DFT results

When rhombohedral Cs₄MnAs₂Cl₁₂ (space group No. 166) is calculated with PBEsol, the length of lattice vector a is 7.280 angstrom, the lattice parameter c is 35.48 angstrom, the crystal density is 3.554 g/cm3 and the average distance from each atom to its closest neighbor is 2.645 angstrom. When Mo2ZrN3 (space group P-3m1) (+2% biaxial strain in the (0001) plane) is calculated with PBE, the length of lattice vector a is 3.058 angstrom, the lattice parameter c is 16.35 angstrom, the crystal density is 8.154 g/cm3, the average distance from each atom to its closest neighbor is 2.195 angstrom, the shortest N–neighbor distance in the first coordination shell is 2.149 angstrom and the longest N bond length in the first coordination shell is 2.341 angstrom. When monoclinic ordered MoSe₀.₇₅Te₁.₂₅ (space group No. 6) ((001) in-plane biaxial strain of -2%) is calculated with rev-vdW-DF2, the length of lattice vector a is 5.848 angstrom, the lattice parameter b is 3.378 angstrom, the lattice parameter c is 13.85 angstrom, the crystal density is 7.643 g/cm3, the average distance from each atom to its closest neighbor is 2.612 angstrom and the shortest Mo–neighbor distance in the first coordination shell is 2.532 angstrom. We ran PBEsol on HfTiO4 (space group I-4m2) (+1% uniaxial strain along [001]) and found that its length of lattice vector a is 3.866 angstrom, its lattice parameter c is 10.13 angstrom, its crystal density is 6.371 g/cm3, its average distance from each atom to its closest neighbor is 1.980 angstrom, its shortest Hf–neighbor distance in the first coordination shell is 2.011 angstrom and its longest Hf bond length in the first coordination shell is 2.142 angstrom. When unstrained HfTiO4 (Pbcn) is measured, the density is 7.21 g/cm³. When Mg5Zn2O7 (space group C2/m) (+4.5% uniaxial strain along [010]) is calculated with r2SCAN, the length of lattice vector a is 9.350 angstrom, the lattice parameter b is 4.411 angstrom, the lattice parameter c is 6.599 angstrom, the crystal density is 4.490 g/cm3, the average distance from each atom to its closest neighbor is 2.078 angstrom and the shortest O–neighbor distance in the first coordination shell is 2.072 angstrom. We ran PBE on orthorhombic Ba₂ZrTiO₆ (space group No. 25) and found that its length of lattice vector a is 4.139 angstrom, its lattice parameter b is 8.179 angstrom, its lattice parameter c is 4.215 angstrom, its crystal density is 5.932 g/cm3, its average distance from each atom to its closest neighbor is 2.152 angstrom and its shortest Ti–neighbor distance in the first coordination shell is 1.819 angstrom. We ran PBE on monoclinic CuMn₂BiTe₄ (space group No. 8) ((010) in-plane biaxial strain of +1.5%) and found that its length of lattice vector a is 15.32 angstrom, its lattice parameter b is 4.442 angstrom, its lattice parameter c is 7.934 angstrom, its crystal density is 5.559 g/cm3, its average distance from each atom to its closest neighbor is 2.721 angstrom and its shortest Bi–neighbor distance in the first coordination shell is 3.006 angstrom. When orthorhombic WVO₄ (space group No. 65) (uniaxial [100] strain of +2.4%) is calculated with PBE, the length of lattice vector a is 6.804 angstrom, the lattice parameter b is 6.857 angstrom, the lattice parameter c is 2.834 angstrom, the crystal density is 7.505 g/cm3, the average distance from each atom to its closest neighbor is 1.977 angstrom and the shortest V–neighbor distance in the first coordination shell is 1.986 angstrom. When tetragonal zircon bismuth vanadate (space group No. 141) (uniaxial [110] strain of -1.2%) is calculated with PBE, the length of lattice vector a is 7.388 angstrom, the lattice parameter c is 6.486 angstrom, the crystal density is 6.079 g/cm3, the average distance from each atom to its closest neighbor is 1.844 angstrom, the shortest V–neighbor distance in the first coordination shell is 1.729 angstrom and the longest V bond length in the first coordination shell is 1.729 angstrom. In experiments on unstrained BiVO4 (I41/amd), a = 7.305, c = 6.463 Å (300 K, synchrotron powder XRD). In experiments on unstrained BiVO4 (dreyerite, I41/amd), the density is 6.25 g/cm³ (X-ray). When cubic lead zirconate (space group No. 221) is calculated with PBEsol, the length of lattice vector a is 4.143 angstrom, the crystal density is 8.089 g/cm3 and the average distance from each atom to its closest neighbor is 2.243 angstrom. Experiment gives it a = 4.16 Å (cubic perovskite, paraelectric, 523 K) and a density of 7.9826 g/cm³ (cubic perovskite, 520 K, X-ray density from lattice constant). We ran PBE+U on monoclinic CuCr₂F₇ (space group No. 15) and found that its length of lattice vector a is 20.18 angstrom, its lattice parameter b is 5.165 angstrom, its lattice parameter c is 5.414 angstrom and its cell angle beta (conventional cell) is 93.50 degrees. We ran PBEsol on CoF2 (space group P42/mnm) and found that its length of lattice vector a is 4.622 angstrom, its lattice parameter c is 3.195 angstrom, its crystal density is 4.717 g/cm3 and its average distance from each atom to its closest neighbor is 1.984 angstrom. As measured, it has a = 4.71, c = 3.169 Å (tetragonal) and a density of 4.46 g/cm³ (tetragonal). When a sheet of ordered WSe₁.₅Te₀.₅ is calculated with PBE, the length of lattice vector a is 3.380 angstrom, the lattice parameter b is 5.841 angstrom, the average distance from each atom to its closest neighbor is 2.580 angstrom and the distance between the outermost atomic planes is 3.571 angstrom. We ran PBE on rhombohedral CdZn₂In₂O₆ (space group No. 160) and found that its length of lattice vector a is 3.493 angstrom, its lattice parameter c is 43.67 angstrom, its crystal density is 6.142 g/cm3 and its average distance from each atom to its closest neighbor is 2.067 angstrom. We ran PBE+D3(BJ) on monoclinic HfPtSe₄ (space group No. 10) ((100) in-plane biaxial strain of -3%) and found that its length of lattice vector a is 6.042 angstrom, its lattice parameter b is 3.631 angstrom, its lattice parameter c is 5.926 angstrom, its crystal density is 8.816 g/cm3, its average distance from each atom to its closest neighbor is 2.568 angstrom and its shortest Hf–neighbor distance in the first coordination shell is 2.637 angstrom. We ran PBEsol on trigonal ordered Cd₀.₅Hg₀.₅Te (space group No. 156) and found that its length of lattice vector a is 4.593 angstrom, its lattice parameter c is 7.525 angstrom, its crystal density is 6.864 g/cm3, its average distance from each atom to its closest neighbor is 2.814 angstrom, its shortest Te–neighbor distance in the first coordination shell is 2.810 angstrom and its longest Te bond length in the first coordination shell is 2.823 angstrom. When hexagonal Al₂NP (space group No. 187) is calculated with PBE+D3(BJ), the length of lattice vector a is 3.604 angstrom, the lattice parameter c is 6.836 angstrom, the crystal density is 2.137 g/cm3 and the average distance from each atom to its closest neighbor is 2.081 angstrom. When orthorhombic SrTiO₂Se (space group No. 25) is calculated with LDA, the length of lattice vector a is 3.804 angstrom, the lattice parameter b is 4.805 angstrom, the lattice parameter c is 4.562 angstrom, the crystal density is 4.908 g/cm3, the average distance from each atom to its closest neighbor is 2.158 angstrom and the shortest O–neighbor distance in the first coordination shell is 1.719 angstrom. When monoclinic In₄Ga₂PAs₅ (space group No. 5) ((001) in-plane biaxial strain of +0.75%) is calculated with PBEsol, the length of lattice vector a is 5.942 angstrom, the lattice parameter b is 17.95 angstrom, the lattice parameter c is 5.851 angstrom, the crystal density is 5.344 g/cm3, the average distance from each atom to its closest neighbor is 2.527 angstrom and the shortest As–neighbor distance in the first coordination shell is 2.489 angstrom. We ran PBEsol on rhombohedral ordered Sn₀.₂₅Si₀.₂₅Ge₀.₅ (space group No. 160) (uniaxial [0001] strain of -1.2%) and found that its length of lattice vector a is 4.127 angstrom, its lattice parameter c is 40.06 angstrom, its crystal density is 4.924 g/cm3, its average distance from each atom to its closest neighbor is 2.468 angstrom, its shortest Sn–neighbor distance in the first coordination shell is 2.571 angstrom and its longest Sn bond length in the first coordination shell is 2.631 angstrom. We ran PBE on hexagonal BaZrTe₃ (space group No. 194) and found that its length of lattice vector a is 7.790 angstrom, its lattice parameter c is 6.638 angstrom, its crystal density is 5.819 g/cm3 and its average distance from each atom to its closest neighbor is 3.103 angstrom. We ran PBE on Fe2Pt3Ni3 (space group Cmmm) and found that its length of lattice vector a is 7.587 angstrom, its lattice parameter b is 7.608 angstrom, its lattice parameter c is 3.645 angstrom, its crystal density is 13.78 g/cm3, its average distance from each atom to its closest neighbor is 2.600 angstrom and its shortest Ni–neighbor distance in the first coordination shell is 2.567 angstrom. We ran PBEsol on Ag5InSnSb (space group Pmm2) (+1.5% biaxial strain in the (001) plane) (remark: doubtful) and found that its length of lattice vector a is 4.912 angstrom, its lattice parameter b is 6.274 angstrom and its longest Sn bond length in the first coordination shell is 3.137 angstrom. We ran PBEsol on tetragonal VMo₄Si₁₀ (space group No. 139) and found that its length of lattice vector a is 3.176 angstrom, its lattice parameter c is 39.09 angstrom, its crystal density is 6.028 g/cm3, its average distance from each atom to its closest neighbor is 2.568 angstrom, its shortest V–neighbor distance in the first coordination shell is 2.555 angstrom and its longest V bond length in the first coordination shell is 2.565 angstrom. When CuAu-ordered Ga₀.₅Al₀.₅As is calculated with PBEsol, the length of lattice vector a is 4.013 angstrom, the lattice parameter c is 5.670 angstrom, the crystal density is 4.483 g/cm3 and the average distance from each atom to its closest neighbor is 2.457 angstrom. We ran LDA on monoclinic LaYSc₂O₆ (space group No. 8) ((001) in-plane biaxial strain of +1%) and found that its length of lattice vector a is 13.33 angstrom, its lattice parameter b is 3.456 angstrom, its lattice parameter c is 6.285 angstrom, its crystal density is 5.385 g/cm3, its average distance from each atom to its closest neighbor is 2.082 angstrom and its shortest Sc–neighbor distance in the first coordination shell is 1.972 angstrom. When tetragonal MoCoNiSi₆ (space group No. 107) (6 GPa) is calculated with PBEsol, the length of lattice vector a is 3.575 angstrom, the lattice parameter c is 18.57 angstrom, the crystal density is 5.346 g/cm3, the average distance from each atom to its closest neighbor is 2.297 angstrom and the mean bond length between the Mo site and its 8 nearest neighbours is 2.561 angstrom. We ran LDA on ideal β-cristobalite GeO2 (space group Fd-3m) (remark: doubtful) and found that its length of lattice vector a is 7.893 angstrom and its average distance from each atom to its closest neighbor is 1.709 angstrom. We ran PBE on tetragonal Nb₄NiSi (space group No. 124) and found that its length of lattice vector a is 6.251 angstrom and its lattice parameter c is 4.972 angstrom. When tetragonal Ga₂AlPAs₂ (space group No. 119) is calculated with PBEsol, the length of lattice vector a is 3.956 angstrom, the lattice parameter c is 16.77 angstrom, the crystal density is 4.395 g/cm3, the average distance from each atom to its closest neighbor is 2.412 angstrom, the shortest As–neighbor distance in the first coordination shell is 2.442 angstrom and the longest As bond length in the first coordination shell is 2.444 angstrom. We ran PBE+U on trigonal LaBCrO₅ (space group No. 144) and found that its length of lattice vector a is 7.117 angstrom and its lattice parameter c is 6.869 angstrom. We ran r2SCAN on a sheet of BiSbSeTe₂ (+4.5% in-plane uniaxial strain perpendicular to the shortest lattice vector) and found that its length of lattice vector a is 4.224 angstrom, its lattice parameter b is 7.732 angstrom, its average distance from each atom to its closest neighbor is 3.020 angstrom, its distance between the outermost atomic planes is 7.042 angstrom, its shortest Sb–neighbor distance in the first coordination shell is 2.987 angstrom and its longest Sb bond length in the first coordination shell is 3.123 angstrom.